tetragonal ZrPd6Bi [P4/mmm], neutral bismuth-on-zirconium antisite defect, 32-atom host supercell by HSE06 hybrid DFT -> DOS within ~0.4 eV of EF 0.354 states/eV per atom
hexagonal ZrNi6Si4 [P-6m2], germanium atom occupying a silicon lattice site (6-fold site), x_Ge = 12.5% by AM05 (remark: doubtful: the average over energy may be far from the value at the Fermi level itself, and can even change the other way) -> DOS within ~0.4 eV of EF 0.508 states/eV per atom
cubic BaSrPdAg [F-43m] by rev-vdW-DF2 -> DOS within ~0.4 eV of EF 0.521 states/eV per atom
rhombohedral La2Rh3Al [R-3m], neutral aluminum-on-rhodium antisite defect, 24-atom host supercell by HSEsol -> DOS within ~0.4 eV of EF 0.418 states/eV per atom
tetragonal diiron boride [I4/mcm], molybdenum atom occupying an iron lattice site, substitution level 1/16 by r2SCAN meta-GGA -> DOS within ~0.4 eV of EF 0.516 states/eV per atom, spin polarization ratio near the Fermi energy -27.64 %, net magnetic moment of the simulation cell (spin only) 31.6 μ_B, maximum spin magnetic moment on a single atom 2.436 μ_B
monoclinic PtNi5GeSi5 [Pm] by r²SCAN+rVV10 -> DOS within ~0.4 eV of EF 0.262 states/eV per atom
Ta7Nb9 [Pm-3m] by rev-vdW-DF2 -> DOS within ~0.4 eV of EF 1.409 states/eV per atom
ThSi2-type yttrium disilicide, platinum atom occupying a silicon lattice site, substitution level 1/20 by HSE06 hybrid DFT -> DOS within ~0.4 eV of EF 0.339 states/eV per atom
orthorhombic iron monoboride [Cmcm] by HSEsol -> DOS within ~0.4 eV of EF 0.295 states/eV per atom, spin polarization ratio near the Fermi energy -22.88 %, maximum spin magnetic moment on a single atom 2.594 μ_B [experiment: FeB (Pnma): ordered moment = 1.1 μB (for Fe, 4 K, magnetisation)]
cubic PdAgTl2Cl6 [Fm-3m], tin atom occupying a thallium lattice site, substitution level 1/8 by DFT (PBEsol) -> DOS within ~0.4 eV of EF 0.241 states/eV per atom
hexagonal tantalum mononitride [P-62m], palladium atom occupying a tantalum lattice site (3-fold site), substitution level 1/18 by OFR2 -> DOS within ~0.4 eV of EF 0.213 states/eV per atom
tetragonal Ti5AlSn2 [I4/mcm] by r²SCAN+D3(BJ)-ATM -> DOS within ~0.4 eV of EF 1.023 states/eV per atom
tetragonal BaAg3Sn [I4mm] by r²SCAN+D3(BJ) -> DOS within ~0.4 eV of EF 0.396 states/eV per atom
ScGe3 [P63/mmc] by LAK -> DOS within ~0.4 eV of EF 0.444 states/eV per atom
tetragonal ordered SrMg2In0.5Ga1.5 [P-4m2], neutral magnesium-on-gallium antisite defect (5-fold site), 30-atom host supercell by DFT-LDA -> DOS within ~0.4 eV of EF 0.514 states/eV per atom
monoclinic La3YPt8 [Cm], silver atom occupying a platinum lattice site (site 1 of 4), substitution level 1/24 by r²SCAN+rVV10 -> DOS within ~0.4 eV of EF 0.466 states/eV per atom